{"formula": "boron nitride (BN)", "sg": "No. 194", "xc": "rVV10", "cell length a [Å]": 2.516, "theoretical density [g cm⁻³]": 2.248, "avg. NN distance r_NN [Å]": 1.452, "shortest N–neighbor distance in the first coordination shell [Å]": 1.452, "longest N–X distance (X = first-shell neighbor) [Å]": 1.452, "measured": "a = 2.504, c = 6.674 Å (hexagonal, graphite-like), density = 2.25 g/cm³ (hexagonal, theoretical)"}
{"formula": "Sr3MnFeO6", "sg": "No. 167", "xc": "PBE+U", "cell length a [Å]": 9.719, "unit-cell parameter c [Å]": 10.97}
{"formula": "tetragonal germanium oxide", "case": "+0.5% biaxial strain in the (001) plane", "xc": "PBE", "cell length a [Å]": 4.509, "unit-cell parameter c [Å]": 2.899, "theoretical density [g cm⁻³]": 5.896, "avg. NN distance r_NN [Å]": 1.900, "shortest Ge–neighbor distance in the first coordination shell [Å]": 1.900, "longest Ge–X distance (X = first-shell neighbor) [Å]": 1.961, "measured": "unstrained GeO2 (rutile, P42/mnm): a = 4.39, c = 2.86 Å, density = 6.28 g/cm³ (298 K)"}
{"formula": "ordered Hf0.5Zr0.5Se2", "sg": "No. 7", "case": "+1% biaxial strain in the (010) plane", "xc": "PBE", "cell length a [Å]": 6.482, "unit-cell parameter b [Å]": 6.679, "unit-cell parameter c [Å]": 6.548, "theoretical density [g cm⁻³]": 6.861, "avg. NN distance r_NN [Å]": 2.658, "shortest Zr–neighbor distance in the first coordination shell [Å]": 2.604}
{"formula": "Ni2InSb", "sg": "No. 31", "case": "+2% uniaxial strain along [100]", "xc": "PBE", "cell length a [Å]": 3.875, "unit-cell parameter b [Å]": 6.130, "unit-cell parameter c [Å]": 5.728, "theoretical density [g cm⁻³]": 8.641, "avg. NN distance r_NN [Å]": 2.580, "shortest Sb–neighbor distance in the first coordination shell [Å]": 2.517}
{"formula": "MnCoFe6", "sg": "No. 25", "xc": "PBEsol", "cell length a [Å]": 3.863, "unit-cell parameter b [Å]": 4.883, "unit-cell parameter c [Å]": 4.233, "theoretical density [g cm⁻³]": 9.336, "avg. NN distance r_NN [Å]": 2.388, "shortest Mn–neighbor distance in the first coordination shell [Å]": 2.395}
{"formula": "MnPdF4", "sg": "No. 140", "xc": "PBE+U", "cell length a [Å]": 5.389, "unit-cell parameter c [Å]": 10.54}
{"formula": "HfTiCl8", "sg": "P2", "case": "-1.5% uniaxial strain along [001]", "xc": "PBE+D3(BJ)", "cell length a [Å]": 6.051, "unit-cell parameter b [Å]": 7.376, "unit-cell parameter c [Å]": 6.139, "theoretical density [g cm⁻³]": 3.227, "avg. NN distance r_NN [Å]": 2.319, "shortest Cl–neighbor distance in the first coordination shell [Å]": 2.182}
{"formula": "Rb2AgInBr6", "sg": "Fm-3m", "xc": "PBEsol", "cell length a [Å]": 10.86, "theoretical density [g cm⁻³]": 4.530, "avg. NN distance r_NN [Å]": 2.921, "shortest Br–neighbor distance in the first coordination shell [Å]": 2.684, "longest Br–X distance (X = first-shell neighbor) [Å]": 2.745}
{"formula": "magnesium metagermanate ilmenite", "case": "at 6 GPa", "xc": "PBEsol", "cell length a [Å]": 4.918, "unit-cell parameter c [Å]": 13.57, "theoretical density [g cm⁻³]": 5.081, "avg. NN distance r_NN [Å]": 1.885, "shortest Ge–neighbor distance in the first coordination shell [Å]": 1.857, "longest Ge–X distance (X = first-shell neighbor) [Å]": 1.948, "measured": "MgGeO3 (ilmenite, R-3) at ambient pressure: a = 4.932, c = 13.723 Å (40 K, X-ray powder diffraction), density = 4.97 g/cm³"}
{"formula": "Ru2Co2Cu3Al7", "sg": "P4mm", "case": "at 12 GPa", "xc": "PBE", "cell length a [Å]": 2.904, "unit-cell parameter c [Å]": 20.10, "theoretical density [g cm⁻³]": 6.853, "avg. NN distance r_NN [Å]": 2.485, "shortest Al–neighbor distance in the first coordination shell [Å]": 2.419, "longest Al–X distance (X = first-shell neighbor) [Å]": 2.948}
{"formula": "L11 PtPd", "case": "-1% biaxial strain in the (0001) plane", "xc": "PBEsol", "cell length a [Å]": 2.719, "unit-cell parameter c [Å]": 13.67, "theoretical density [g cm⁻³]": 17.15, "avg. NN distance r_NN [Å]": 2.719, "shortest Pt–neighbor distance in the first coordination shell [Å]": 2.719, "longest Pt–X distance (X = first-shell neighbor) [Å]": 2.767}
{"formula": "V3CrO8", "sg": "C2/m", "case": "-1.5% biaxial strain in the (100) plane", "xc": "PBE", "cell length a [Å]": 9.295, "unit-cell parameter b [Å]": 5.627, "unit-cell parameter c [Å]": 4.503, "theoretical density [g cm⁻³]": 4.693, "avg. NN distance r_NN [Å]": 1.899, "shortest O–neighbor distance in the first coordination shell [Å]": 1.880}
{"formula": "Ga2LuAlO6", "sg": "R3", "case": "-1% uniaxial strain along [0001]", "xc": "PBE", "cell length a [Å]": 5.196, "unit-cell parameter c [Å]": 13.45, "theoretical density [g cm⁻³]": 6.931, "avg. NN distance r_NN [Å]": 1.957, "shortest Lu–neighbor distance in the first coordination shell [Å]": 2.146, "longest Lu–X distance (X = first-shell neighbor) [Å]": 2.354}
{"formula": "AgInCl4", "sg": "No. 12", "case": "+0.75% biaxial strain in the (100) plane", "xc": "PBE+D3(BJ)", "cell length a [Å]": 11.77, "unit-cell parameter b [Å]": 3.847, "unit-cell parameter c [Å]": 6.865, "theoretical density [g cm⁻³]": 3.987, "avg. NN distance r_NN [Å]": 2.566, "shortest In–neighbor distance in the first coordination shell [Å]": 2.480}
{"formula": "CdCoO2", "sg": "R-3m", "xc": "PBEsol", "cell length a [Å]": 3.065, "unit-cell parameter c [Å]": 16.10, "theoretical density [g cm⁻³]": 7.732, "avg. NN distance r_NN [Å]": 2.171, "shortest O–neighbor distance in the first coordination shell [Å]": 2.117, "longest O–X distance (X = first-shell neighbor) [Å]": 2.334}
{"formula": "AlTaO4", "sg": "C2/m", "case": "-1% uniaxial strain along [010]", "xc": "PBE", "cell length a [Å]": 12.31, "unit-cell parameter b [Å]": 3.774, "unit-cell parameter c [Å]": 6.528, "theoretical density [g cm⁻³]": 6.254, "avg. NN distance r_NN [Å]": 1.875, "shortest Ta–neighbor distance in the first coordination shell [Å]": 1.822, "measured": "AlTaO4 (C2/m): a = 12.135, b = 3.776, c = 6.449 Å (database entry for the structure in Z. Anorg. Allg. Chem. 596, on the paper's own axes); unstrained AlTaO4 (alumotantite, Pbcn): density = 7.47 g/cm³"}
{"formula": "ordered Sn0.125Ge0.875", "sg": "No. 160", "case": "+3% biaxial strain in the (0001) plane", "xc": "PBEsol", "cell length a [Å]": 4.214, "unit-cell parameter c [Å]": 39.65, "theoretical density [g cm⁻³]": 5.124, "avg. NN distance r_NN [Å]": 2.493, "shortest Sn–neighbor distance in the first coordination shell [Å]": 2.607, "longest Sn–X distance (X = first-shell neighbor) [Å]": 2.650}
{"formula": "VCr4SiC", "sg": "No. 36", "xc": "PBE", "cell length a [Å]": 10.28, "unit-cell parameter b [Å]": 7.927, "unit-cell parameter c [Å]": 7.544}
{"formula": "Cd2Bi2S4IBr", "sg": "No. 8", "case": "+1.2% biaxial strain in the (001) plane", "xc": "r2SCAN", "cell length a [Å]": 13.42, "unit-cell parameter b [Å]": 4.120, "unit-cell parameter c [Å]": 9.711, "theoretical density [g cm⁻³]": 6.058, "avg. NN distance r_NN [Å]": 2.657, "shortest Cd–neighbor distance in the first coordination shell [Å]": 2.591}
{"formula": "CuGaBTe4", "sg": "No. 82", "xc": "PBE", "cell length a [Å]": 5.549, "unit-cell parameter c [Å]": 12.08, "theoretical density [g cm⁻³]": 5.843, "avg. NN distance r_NN [Å]": 2.397}
{"formula": "GaB5N6", "sg": "No. 189", "case": "-0.8% biaxial strain in the (11-20) plane", "xc": "r²SCAN+D3(BJ)", "cell length a [Å]": 4.508, "unit-cell parameter c [Å]": 6.399, "theoretical density [g cm⁻³]": 3.048, "avg. NN distance r_NN [Å]": 1.480, "shortest Ga–neighbor distance in the first coordination shell [Å]": 1.752, "longest Ga–X distance (X = first-shell neighbor) [Å]": 1.753}
{"formula": "elemental selenium (Se)", "sg": "No. 154", "case": "at 4 GPa", "xc": "PBEsol", "cell length a [Å]": 3.812, "unit-cell parameter c [Å]": 5.156, "theoretical density [g cm⁻³]": 6.064, "avg. NN distance r_NN [Å]": 2.466, "minimum nearest-neighbour distance for Se [Å]": 2.466, "measured": "Se (phase not stated) at ambient pressure: density = 4.82 g/cm³ (one of two values)"}
{"formula": "NaCu3O2", "sg": "No. 166", "case": "at 2.5 GPa", "xc": "PBEsol", "cell length a [Å]": 5.957, "unit-cell parameter c [Å]": 8.123, "theoretical density [g cm⁻³]": 4.901, "avg. NN distance r_NN [Å]": 1.865, "shortest Na–neighbor distance in the first coordination shell [Å]": 2.154, "longest Na–X distance (X = first-shell neighbor) [Å]": 2.154}
{"formula": "Pb6S5Se", "sg": "No. 164", "case": "+4.5% biaxial strain in the (0001) plane", "xc": "PBE", "cell length a [Å]": 4.464, "unit-cell parameter c [Å]": 19.98, "theoretical density [g cm⁻³]": 7.137, "avg. NN distance r_NN [Å]": 3.062, "shortest Se–neighbor distance in the first coordination shell [Å]": 3.130, "longest Se–X distance (X = first-shell neighbor) [Å]": 3.130}
{"formula": "TaNb2N3", "sg": "Cm", "xc": "r2SCAN", "cell length a [Å]": 7.700, "unit-cell parameter b [Å]": 2.949, "unit-cell parameter c [Å]": 5.864, "theoretical density [g cm⁻³]": 10.43, "avg. NN distance r_NN [Å]": 2.223, "conventional unit-cell parameter β [°]": 102.1}
{"formula": "MgB2ZrO6", "sg": "R-3", "case": "-2.25% biaxial strain in the (0001) plane", "xc": "PBEsol", "cell length a [Å]": 4.649, "unit-cell parameter c [Å]": 15.42, "theoretical density [g cm⁻³]": 4.024, "avg. NN distance r_NN [Å]": 1.518, "shortest Zr–neighbor distance in the first coordination shell [Å]": 2.093, "longest Zr–X distance (X = first-shell neighbor) [Å]": 2.093}
{"formula": "calcite-type manganous carbonate", "xc": "PBE", "cell length a [Å]": 4.806, "unit-cell parameter c [Å]": 15.76, "theoretical density [g cm⁻³]": 3.633, "avg. NN distance r_NN [Å]": 1.481, "shortest C–neighbor distance in the first coordination shell [Å]": 1.300, "longest C–X distance (X = first-shell neighbor) [Å]": 1.300, "measured": "a = 4.777, c = 15.66 Å (rhodochrosite, synthetic), density = 3.6 g/cm³ (rhodochrosite)"}
{"formula": "cobalt diantimonide (CoSb2)", "sg": "No. 58", "xc": "PBEsol", "cell length a [Å]": 5.554, "unit-cell parameter b [Å]": 6.334, "unit-cell parameter c [Å]": 3.346, "theoretical density [g cm⁻³]": 8.534, "avg. NN distance r_NN [Å]": 2.519, "measured": "CoSb2 (P21/c): density = 8.34 g/cm³ (300 K)"}
{"formula": "SrGa2In2", "sg": "No. 44", "xc": "PBE", "cell length a [Å]": 4.593, "unit-cell parameter b [Å]": 4.892, "unit-cell parameter c [Å]": 11.63, "theoretical density [g cm⁻³]": 5.803, "avg. NN distance r_NN [Å]": 2.890, "shortest In–neighbor distance in the first coordination shell [Å]": 2.690}
{"formula": "LiAgF2", "sg": "No. 8", "case": "-2.4% uniaxial strain along [100]", "xc": "PBEsol", "cell length a [Å]": 10.32, "unit-cell parameter b [Å]": 2.861, "unit-cell parameter c [Å]": 10.13, "theoretical density [g cm⁻³]": 5.540, "avg. NN distance r_NN [Å]": 2.041, "shortest F–neighbor distance in the first coordination shell [Å]": 1.905}
{"formula": "TaVO5", "sg": "No. 6", "case": "at 3 GPa", "xc": "LDA", "cell length a [Å]": 3.705, "unit-cell parameter b [Å]": 3.576, "unit-cell parameter c [Å]": 6.186, "theoretical density [g cm⁻³]": 6.393, "avg. NN distance r_NN [Å]": 1.811, "shortest O–neighbor distance in the first coordination shell [Å]": 1.679}